Calculated properties

We ran r²SCAN+rVV10 on the (11-20) surface of Te4S (space group P3221) and found that its surface energy is 0.26 J/m².
We ran DFT (r2SCAN) on Ba3Ga2Ge4 (space group C2/m) and found that its net moment is 0.00 μB per atom.
We ran hybrid DFT (HSE06) on trigonal MgBe2N2 (space group P-3m1, no. 164) and found that its volume is 7.5 Å³ per atom. In experiments on it, the volume is 7.70 Å³/atom (diffraction).
When monoclinic Ca2BiScGe2O9 (space group P21/c, no. 14) is calculated with DFT (r2SCAN), the energy of formation is -2.52 eV per atom.
When tetragonal B4AsP3 (space group I-42m, no. 121) is calculated with hybrid DFT (HSE06), the computed least direct gap is 2.04 eV and the density is 3.64 g/cm³.
When hexagonal TlBi2 (space group P6/mmm, no. 191) is calculated with DFT-PBEsol, the density is 11.26 g/cm³, the energy above competing phases is -17 meV/atom and the states at Fermi level is 0.49 per eV per atom.
When the (101) face of tetragonal HgZnSnS4 (space group I-4, no. 82) is calculated with r²SCAN+rVV10, the surface energy is 0.41 J/m².
When NiTa2O6 (space group P321) is calculated with HSE06, on the structure from r²SCAN+U, the electronic permittivity is 4.88.